{"compound": "NaLiGe2", "space_group": "Imm2", "method": "SCAN", "remark": "doubtful: it includes the strain energy of another functional's geometry", "heat of formation [eV atom⁻¹]": 0.1}
{"compound": "CsPt₂Se₃", "space_group": "#166", "method": "LAK", "heat of formation [eV atom⁻¹]": -0.8}
{"compound": "N₅TiZr₄", "space_group": "#166", "method": "SevenNet-l3i5 (machine-learned potential)", "heat of formation [eV atom⁻¹]": -1.7}
{"compound": "In2GaNAs2", "space_group": "Imm2", "method": "PBEsol", "remark": "doubtful: it includes the strain energy of another functional's geometry", "heat of formation [eV atom⁻¹]": 0.0}
{"compound": "Cl₆GaSc", "space_group": "#146", "method": "revPBE", "remark": "doubtful: it includes the strain energy of another functional's geometry", "heat of formation [eV atom⁻¹]": -1.6}
{"compound": "Co₂Pd₂RuSi₅", "space_group": "#99", "method": "PBEsol", "heat of formation [eV atom⁻¹]": -0.5}
{"compound": "MoO₆W", "space_group": "#123", "method": "r2SCAN+rVV10", "remark": "doubtful: it includes the strain energy of another functional's geometry", "heat of formation [eV atom⁻¹]": -2.2}
{"compound": "CoPd", "space_group": "#12", "method": "PET-OMat-S (machine-learned potential)", "heat of formation [eV atom⁻¹]": 0.1}
{"compound": "AlGaN₄Y₂", "space_group": "#10", "method": "PBE", "remark": "doubtful: it includes the strain energy of another functional's geometry", "heat of formation [eV atom⁻¹]": -1.0}
{"compound": "MoS₃SeSn", "space_group": "#156", "method": "rVV10", "heat of formation [eV atom⁻¹]": -0.4}
{"compound": "AgAu", "space_group": "#227", "method": "r2SCAN", "remark": "doubtful: it includes the strain energy of another functional's geometry", "heat of formation [eV atom⁻¹]": -0.1, "observed": "Ag0.5Au0.5 (alloy, Fm-3m): formation enthalpy -0.95 kcal/mol (solid solution)"}
{"compound": "Zr4CP4", "space_group": "I4/mmm", "method": "PET-OMAD-S (machine-learned potential)", "heat of formation [eV atom⁻¹]": -0.6}
{"compound": "BaHfMgO₆Zr", "space_group": "#47", "method": "PBE", "heat of formation [eV atom⁻¹]": -3.0}
{"compound": "CrN₃NbTi", "space_group": "#164", "method": "LDA", "remark": "doubtful: it includes the strain energy of another functional's geometry", "heat of formation [eV atom⁻¹]": -1.4}
{"compound": "Fe₂TaW", "space_group": "#225", "method": "PBEsol", "heat of formation [eV atom⁻¹]": 0.0}
{"compound": "B2 TiAl", "space_group": "Pm-3m", "method": "AM05", "heat of formation [eV atom⁻¹]": -0.3, "observed": "TiAl (P4/mmm): formation enthalpy -73 kJ/mol"}
{"compound": "C₃HfVW", "space_group": "#164", "system": "P-3m1 order with 33% unlike pairs", "method": "r2SCAN+SOC", "remark": "doubtful: it includes the strain energy of another functional's geometry", "heat of formation [eV atom⁻¹]": -0.5}
{"compound": "MnCuCoNi5", "space_group": "Pmmm", "method": "PBE", "remark": "doubtful: it includes the strain energy of another functional's geometry", "heat of formation [eV atom⁻¹]": 0.0}
{"compound": "WReS2Te2", "space_group": "P-6m2", "method": "PBE+D3(BJ)", "heat of formation [eV atom⁻¹]": -0.3}
{"compound": "RuIr3O8", "space_group": "R-3", "method": "MACE-MPA-0 (machine-learned potential)", "heat of formation [eV atom⁻¹]": -0.9}
{"compound": "BiIn₂LaO₆", "space_group": "#155", "method": "MACE-MPA-0 (machine-learned potential)", "heat of formation [eV atom⁻¹]": -2.0}
{"compound": "SnGe3S4", "space_group": "Cm", "method": "PBEsol", "heat of formation [eV atom⁻¹]": -0.4}
{"compound": "Sc2TaBiN4", "space_group": "P-6m2", "method": "PBEsol", "remark": "doubtful: it includes the strain energy of another functional's geometry", "heat of formation [eV atom⁻¹]": -1.4}
{"compound": "C₂Ge₃Sn₇", "space_group": "#156", "method": "PBE+SOC", "remark": "doubtful: it includes the strain energy of another functional's geometry", "heat of formation [eV atom⁻¹]": 0.5}